## MgWO4 (Cmmm)
r2SCAN results
theoretical band gap: 1.64 eV
experimental value: MgWO4 (wolframite, P2/c): band gap = 4.06 eV (direct, optical absorption)

## MgBe₃Te₄ (I-42m)
G0W0@r2SCAN (with r2SCAN's spin-orbit coupling added) results
theoretical lowest direct energy gap at the G0W0 level including spin–orbit interaction: 3.09 eV
theoretical G0W0+SOC direct–fundamental gap difference: 0.00 eV

## 2H-WSe₂
HSE06 results
theoretical minimum vertical gap between the valence and conduction bands: 1.93 eV
experimental value: smallest direct gap = 1.62 eV (spectroscopic ellipsometry)

## CuAlTeSe (P2221)
r2SCAN+rVV10 results
net spin moment: 0.00 μ_B/atom